DFT results

ordered CdTe0.75Se0.25 (space group P-43m, cubic)
functional: revPBE
calculated direct gap Eg,dir: 0.586 eV

LaBiFe2O6 (space group R3, rhombohedral), +0.8% biaxial strain parallel to (0001)
functional: PBEsol
remark: doubtful
energy relative to the unstrained structure: 1.337 meV atom⁻¹
mean in-plane stress (negative in compression): 2.278 GPa

ordered Ta0.4Nb0.6C (space group R-3m, rhombohedral), ε_biax = +1% in the (0001) plane, all other strains zero
functional: PBE
calculated electronic band gap: 0.00 eV

Sc2ZnPb (space group P4/mmm, tetragonal)
functional: PBEsol
a-axis lattice constant: 3.471 Å
unit cell dimension c: 6.837 Å
crystallographic density Dx: 7.306 g/cm3
average nearest-neighbor distance ⟨dNN⟩: 2.950 Å
minimum first-shell coordination distance d_min of Zn: 2.905 Å
longest Zn bond length in the first coordination shell: 2.905 Å

TeSeO6 (space group Pmma)
functional: r2SCAN
remark: doubtful
average DOS within approximately ±0.4 eV of the Fermi level: 0.440 states/eV per atom

WMoSeSTe2 (space group P3m1, trigonal), +1.6% [11-20] uniaxial strain
functional: rev-vdW-DF2
mean transverse normal strain: -0.307 %

ordered ZnS0.8Te0.2 (space group I-4m2, tetragonal), -3% biaxial strain parallel to (001)
functional: SevenNet-l3i5 (machine-learned potential)
volume: 21.4 Å³ per atom

Na3VO4 (space group I-42m, tetragonal)
functional: PBE
volume: 15.3 Å³ per atom

FeCoGeSi (space group P21, monoclinic), +1.5% biaxial strain parallel to (001)
functional: PBE
longest Si bond length in the first coordination shell: 2.877 Å
lattice strain perpendicular to the (001) planes: -1.196 %

ZrTe2 (space group Pa-3, cubic)
functional: r²SCAN+D3(BJ)
bulk modulus B0: 68 GPa

ordered Zr0.5Ti0.5O2 (space group Pmma, orthorhombic), +0.75% [010] uniaxial strain
functional: PBEsol
electron effective mass: 0.70 m_0

ordered Ga1.5Al0.5O3 (space group R3, rhombohedral)
functional: HSE06@PBE
calculated direct gap Eg,dir: 4.816 eV
experiment: Ga1.5Al0.5O3 (alloy, monoclinic beta, C2/m): band gap 5.15 eV (film, XPS energy loss onset)

ordered Al0.5Ga0.5N (space group P3m1, trigonal)
functional: HSE06
calculated direct gap Eg,dir: 3.909 eV

InAlSb2 (space group P-4m2)
functional: RPBE+D3
calculated electronic band gap: 0.47 eV

CuGaCr4S8 (space group F-43m), -2% uniaxial strain along [111]
functional: PBE
volume: 17.5 Å³ per atom

Ca2HfSnO6 (space group Pmm2, orthorhombic)
functional: PBE
remark: doubtful: it includes the strain energy of another functional's geometry
formation energy per atom: -2.65 eV/atom

In3AlP3As (space group Aem2, orthorhombic), +1% [010] uniaxial strain
functional: PBEsol
a-axis lattice constant: 8.239 Å
unit-cell parameter b: 8.302 Å
unit cell dimension c: 11.55 Å
crystallographic density Dx: 4.535 g/cm3
average nearest-neighbor distance ⟨dNN⟩: 2.452 Å
minimum first-shell coordination distance d_min of In: 2.541 Å

Sc2YN3 (space group I4/mmm, tetragonal)
functional: PBE
crystallographic density Dx: 4.812 g/cm3
average nearest-neighbor distance ⟨dNN⟩: 2.233 Å
a-axis lattice constant: 3.308 Å
unit cell dimension c: 13.93 Å
⟨dNN⟩ (Y site, 6-fold coordination): 2.360 Å

Hg2ZnS3 (space group P3m1, trigonal)
functional: MACE-MPA-0 (machine-learned potential)
shear modulus (VRH average): 17.65 GPa
Hill Young's modulus EH: 47.61 GPa
single-crystal elastic constant C11: 78.09 GPa
single-crystal elastic constant C12: 37.66 GPa
single-crystal elastic constant C13: 35.82 GPa
single-crystal elastic constant C33: 98.85 GPa

BaMg2Bi2 (space group P-3m1, trigonal), cell parameters taken from BaMg2Sb2
functional: HSE06@PBE
calculated electronic band gap: 1.19 eV

AlNO4 (space group I-4, tetragonal)
functional: LDA
bulk modulus B0: 57 GPa

w-AlN, cell parameters taken from GaN
functional: PBEsol0
calculated electronic band gap: 5.28 eV
experiment: unstrained AlN (P63mc): band gap 6.1 eV (direct)

β-tridymite SiO2 (space group P63/mmc, hexagonal), -1% biaxial strain parallel to (11-20)
functional: BKS (force field)
volume: 16.8 Å³ per atom
experiment: unstrained SiO2 (P63/mmc): volume 15.23 Å³/atom (diffraction)

B2Nb2SO7 (space group Cm), -2% biaxial strain in the (010) plane
functional: PBEsol
longest S bond length in the first coordination shell: 1.859 Å
lattice strain perpendicular to the (010) planes: 0.783 %